With PBEsol on HSE06 bands + SOC, we obtain for ZnO an isotropic average of the electron mobility at T = 300 K of 357.0 cm²/Vs, an ab-plane electron mobility μe at T = 300 K of 385.5 cm²/Vs and an electron mobility (∥ c, 300 K) of 300.2 cm²/Vs. Experiment gives it an electron mobility of 200 cm²/(V s) (wurtzite, bulk), an electron mobility of 150 cm²/(V s) (wurtzite, single crystal, in the basal plane, 300 K, Hall mobility) and an electron mobility of 96 cm²/(V s) (hexagonal, single crystal, 6.6e+17 carriers per cm³, along c, Hall mobility, hydrothermal, n-type). Calculations on TlZr2 (#139) with HSE06 (remark: without LO-TO splitting) yield a highest phonon wavenumber at q = 0 (without LO–TO splitting) of 208 cm-1. With r2SCAN+rVV10, we obtain for AgFrS (#63) a computed VBM–CBM gap of 2.06 eV. With r²SCAN, we obtain for Hg2Cd2SeS3 (#5) a CBM effective mass of 0.06 m₀. Calculations on Cd3HgZn2Te6 (Cm) with Stillinger-Weber (force field) yield a compression modulus of 46 GPa. With PBEsol, we obtain for RhPd (P-6m2) an electron-phonon resistivity at 300 K of 18.2 μΩ·cm. With HSE06, we obtain for Hg2Cd3MgTe6 (#156) (+3.6% uniaxial deformation along [1-100]) a computed minimum direct band gap of 0.748 eV. Calculations on Ga2RbKTe4 (#97) with LDA yield an average volume per atom of 30.2 Å³ per atom. With BEEF-vdW, we obtain for Cu8Ag (#139) an average volume per atom of 13.0 Å³ per atom. Calculations on B2 CoTi (+3% biaxial strain parallel to (110)) with r²SCAN yield a D_calc of 6.409 g/cm^3, a ⟨dNN⟩ of 2.577 angstrom, a smallest first-neighbour distance of titanium of 2.577 angstrom, a d_max from Ti to its first coordination shell of 2.664 angstrom and a lattice strain perpendicular to the (110) planes of -2.116 %. Calculations on CoFeTiSi (#216) with LAK yield a density of states N(E) averaged over approximately EF ± 0.2 eV of 0.404 states/eV per atom, an average vF of 2.905 10⁵ m/s, a near-EF spin polarization of 96.99 % and a largest atomic spin magnetic moment of 0.873 μB. With SCAN+rVV10, we obtain for PtSnTiSe6 (#156) (+3.6% biaxial strain parallel to (0001)) a density of states N(E) averaged over approximately EF ± 0.2 eV of 0.235 states/eV per atom, an energy relative to the unstrained structure of 25.89 meV per atom and an average in-plane stress (σxx + σyy)/2 (tensile > 0) of 4.805 GPa. With r²SCAN, we obtain for Al4BAs5 (R3m) a CBM effective mass of 0.12 m₀. Calculations on Ca6Te2S3Se (#5) with r²SCAN yield a ⟨dNN⟩ (Ca site, 6-fold coordination) of 2.992 angstrom. With WC, we obtain for Zn3Al (P-6m2) (remark: doubtful) an average vF of 9.610 10⁵ m/s. Calculations on TiAl7 (Fm-3m) with PBEsol yield an average volume per atom of 15.9 Å³ per atom. Calculations on LaIr2Zn2B (P4/mmm) with PBEsol yield a basal-plane ρλ of 35.38 10⁻¹⁶ Ω m², a ρλ along the c-axis of 29.46 10⁻¹⁶ Ω m², a Voigt-Reuss-Hill Poisson ratio ν_VRH of 0.242, a longitudinal acoustic velocity (polycrystalline average) of 5.060 km/s, an isotropic aggregate VS of 2.951 km/s and a Debye temperature (elastic) of 386.0 K. With DD-r2SCANH, we obtain for CuAg3Cl4 (#121) ((100) biaxial strain, ε∥ = +3.6%, ε⊥ = 0) a computed minimum direct band gap of 3.163 eV. Calculations on Pd2In2Sn (P-3m1) with PBEsol yield a second-order elastic constant C33 of 191.5 GPa, a second-order elastic constant C44 of 38.57 GPa, an intraband plasma frequency ωp (isotropic average) of 5.252 eV, an ωp (basal plane) of 5.821 eV, a Drude plasma energy ħω_p along the c axis of 3.870 eV and a ρ0λ averaged over transport directions of 17.27 10⁻¹⁶ Ω m². Calculations on Al3NiTa2 (#194) with vdW-DF-cx yield a formation energy of -0.47 eV atom⁻¹. With HSE06, we obtain for Ag2LaCaAs2 (#164) a computed VBM–CBM gap of 0.00 eV. Calculations on L10 PtV ((100) biaxial strain, ε∥ = +4.5%, ε⊥ = 0) with r²SCAN yield a computed VBM–CBM gap of 0.00 eV. With r²SCAN, we obtain for GaIn3As2Sb2 (#25) a frequency of the lowest Γ-point optical mode (negative values denote imaginary frequencies) of 43.83 cm-1, a direction-averaged lattice contribution to the thermal conductivity at 300 K of 11.26 W/(m K) and a mean phonon thermal conductivity κph at 300 K, excluding phonon-isotope scattering of 11.31 W/(m K). With SevenNet-0+D3(BJ) (machine-learned potential), we obtain for half-Heusler PdZrGe (#216) a frequency of the lowest Γ-point optical mode (negative values denote imaginary frequencies) of 168.7 cm-1. With r²SCAN, we obtain for ZnLiKTe2 (#156) a cell length a of 4.525 angstrom, a c of 8.302 angstrom, a D_calc of 4.135 g/cm^3 and a ⟨dNN⟩ of 2.833 angstrom. Calculations on Ga3In3Sc4La2 (#139) with vdW-DF-cx (remark: doubtful: it includes the strain energy of another functional's geometry) yield an enthalpy of mixing ΔH_mix from the P4/mmm end members LaSc2In3 and LaSc2Ga3 of 28.58 meV per atom. Calculations on Ba3Sb2 (#164) with PBEsol yield a compression modulus of 29 GPa. Calculations on Sr5CaAg4Zn2 (C2/m) with HSE06 yield a computed VBM–CBM gap of 0.00 eV. Calculations on InSc2Li (#63) with WC yield a density of states N(E) averaged over approximately EF ± 0.2 eV of 1.012 states/eV per atom. Calculations on SrSbAsO6 (P312) with r²SCAN yield a formation energy of -1.99 eV atom⁻¹. Calculations on hexagonal-diamond Ge (#194) (-1.2% biaxial strain parallel to (11-20)) with optB88-vdW (remark: without LO-TO splitting) yield a highest phonon wavenumber at q = 0 (without LO–TO splitting) of 277 cm-1. Measurements on unstrained Ge (4-layer polytype, P63/mmc) find a highest zone-centre phonon of 299 cm⁻¹ (powder, Raman). Calculations on Nb2WC2Si (#194) with PET-OMat-S (machine-learned potential) (remark: without LO-TO splitting) yield a highest phonon wavenumber at q = 0 (without LO–TO splitting) of 640 cm-1.